Calculated properties

| crystal | space group | case | lab value | theory | volume [A^3/atom] |
|---|---|---|---|---|---|
| ZrTi₂N₃ (zirconium titanium nitride) | Immm | under biaxial strain of +1% in the (001) plane | - | GGA-PBEsol | 10.4 |
| Nb₂Cr₂CN | P4mm | - | - | LDA | 11.0 |
| ordered MoSe₀.₅Te₁.₅ | P3m1 | -1% uniaxial strain parallel to [0001] | - | rev-vdW-DF2 | 23.8 |
| Li2SiO3 | Cmc21 | -3.6% biaxial strain in the (001) plane | unstrained Li2SiO3 (Cmc21): volume = 9.84 Å³/atom (diffraction) | rev-vdW-DF2 | 9.5 |
| ordered Ta₀.₂₅Nb₀.₇₅N | R-3m | - | - | PET-MAD-S 1.6 (machine-learned potential) | 10.8 |
| WC-type MoN | P-6m2 | - | MoN (P63mc): volume = 10.01 Å³/atom (diffraction) | PBE+rVV10L | 10.1 |
| TiBiSc₂O₆ (titanium bismuth scandium oxide) | R32 | at a pressure of 4 GPa | - | GGA-PBE | 12.4 |
| B2 AuZn | Pm-3m | - | volume = 15.48 Å³/atom (diffraction) | r²SCAN | 15.7 |